First-principles data

Q: What does rev-vdW-DF2 give for ZrRhCuSn [F-43m]?
A: The density of states within about 0.2 eV of the Fermi level is 0.325 states/eV per atom and the mean Fermi velocity is 2.603 10⁵ m/s.

Q: What does DFT-HSE06 give for LaPdZnGe2 [No. 119] (ε_biax = +2% in the (110) plane, all other strains zero)?
A: The density of states within about 0.2 eV of the Fermi level is 0.192 states/eV per atom, the energy relative to the unstrained cell is 10.49 meV/atom and the mean in-plane stress, positive in tension is 4.148 GPa.

Task: estimate the DFT-HSE06 result for Cd5Cu [No. 164] (at the lattice parameters of Ag5Cu).
Answer: density of states within about 0.2 eV of the Fermi level 0.240 states/eV per atom

Task: estimate the DFT-PBEsol result for SrHfNiAs2 [I-4m2] (on the lattice of SrTiNiAs2).
Answer: density of states within about 0.2 eV of the Fermi level 0.133 states/eV per atom

Q: What does DFT-r2SCAN give for antiperovskite tetracobalt nitride (+2% strain applied along the [111] axis)?
A: The density of states within about 0.2 eV of the Fermi level is 0.851 states/eV per atom, the spin polarisation near the Fermi level is -76.53 %, the largest spin moment on one atom is 2.105 μB, the energy relative to the unstrained cell is 0.645 meV/atom and the uniaxial stress, positive in tension is 2.789 GPa.
Experimentally, Co4N (Pm-3m) has an ordered moment of 1.48 μB (film, for Co, 300 K, XMCD).

Q: What does DFT-r2SCAN give for CuIn2SnBi [No. 156] (at the lattice parameters of AuIn2SnBi)?
A: The density of states within about 0.2 eV of the Fermi level is 0.479 states/eV per atom.

Task: estimate the DFT-PBEsol result for quaternary Heusler MnCoNiSn [No. 216] (ε_biax = +1% in the (001) plane, all other strains zero).
Answer: density of states within about 0.2 eV of the Fermi level 0.873 states/eV per atom, mean Fermi velocity 3.203 10⁵ m/s, spin polarisation near the Fermi level -45.46 %, largest spin moment on one atom 3.427 μB, energy relative to the unstrained cell 2.664 meV/atom and mean in-plane stress, positive in tension 3.120 GPa

Q: What does HSEsol give for LaYGa2Zn2 [No. 164]?
A: The density of states within about 0.2 eV of the Fermi level is 0.405 states/eV per atom.